We ran PBEsol on orthorhombic RuIr3O8 (space group Immm) (-3% equibiaxial strain in (100)) and found that its calculated electronic band gap is 0.00 eV. We ran PBEsol on tetragonal Ca4ZnO5 (space group I4) (+0.5% equibiaxial strain in (001)) and found that its calculated electronic band gap is 3.20 eV. When Cd6S5Se (space group P31m) is calculated with HSE06, the calculated electronic band gap is 2.07 eV. When trigonal LaSiNbO6 (space group P-31c) is calculated with DD-PBE0, the calculated electronic band gap is 5.50 eV. We ran rVV10 on C10H4P2S2 (space group P21/c) and found that its calculated electronic band gap is 1.03 eV. When Cd2Pb4Se3S3 (space group P1) is calculated with M06-SX, the calculated electronic band gap is 1.60 eV. When rhombohedral B2Al5P7 (space group R3m) (pressure: 4 GPa) is calculated with TPSS, the calculated electronic band gap is 1.03 eV. We ran HSE06 on tetragonal RaCr2Bi2 (space group I4/mmm) and found that its calculated electronic band gap is 0.00 eV. We ran LDA on trigonal ZrRuSb (space group P31m) and found that its calculated electronic band gap is 0.00 eV. When cubic VNi5 (space group F-43m) is calculated with AM05, the calculated electronic band gap is 0.00 eV. When triclinic C18H4Cl4As4S4 (space group P-1) (uniaxial strain ε = +1.5% along [001]) is calculated with HSE06+D3(BJ), the calculated electronic band gap is 1.48 eV. We ran HSEsol on monoclinic Pd3Co4Ru (space group Cm) and found that its calculated electronic band gap is 0.00 eV. When monoclinic La2V2B3 (space group C2/m) (keeping the La2V2C3 lattice) is calculated with rMS-RPBEl, the calculated electronic band gap is 0.00 eV. When monoclinic Ge4H8N2S2 (space group C2/c) is calculated with PBE0, the calculated electronic band gap is 4.30 eV. We ran TASK on monoclinic NaTiSe4 (space group P21/c) (+3% (010) biaxial strain, out-of-plane dimension fixed) and found that its calculated electronic band gap is 1.53 eV. We ran PBEsol on tetragonal Rb3AlF6 (space group I4/mmm) (keeping the Cs3AlF6 lattice) and found that its calculated electronic band gap is 5.07 eV. When tetragonal Al7NSb6 (space group I-4m2) is calculated with HSE06, the calculated electronic band gap is 0.75 eV. When orthorhombic Cd2SnCuSe4 (space group Imm2) is calculated with HSE06, the calculated electronic band gap is 0.00 eV. When orthorhombic Bi2Se3 (space group Pnma) (-1.5% biaxial strain in the (001) plane) is calculated with GW (G₀W₀@r2SCAN), the calculated electronic band gap is 1.50 eV. As measured, unstrained Bi2Se3 (rhombohedral alpha, R-3m) has a band gap of 0.35 eV. When tetragonal CTe2 (space group P42/mnm) is calculated with GW (G₀W₀@r2SCAN), the calculated electronic band gap is 2.01 eV. When orthorhombic Nb3B4 (space group Immm) (+3.6% [100] uniaxial strain, lateral dimensions fixed) is calculated with r2SCAN, the calculated electronic band gap is 0.00 eV. In experiments on unstrained Nb3B4 (Immm), the band gap is 0 eV (metallic, no gap). We ran HSE06 on MgZnBi4Se8 (space group R3m) (on the lattice of MgZnIn4Se8) and found that its calculated electronic band gap is 0.56 eV. We ran HSE06 on monoclinic Mn2Cl2BrI (space group Cm) (up-up-down magnetic order) and found that its calculated electronic band gap is 3.27 eV. We ran PBEsol on cubic WRuCo4 (space group F-43m) and found that its calculated electronic band gap is 0.00 eV.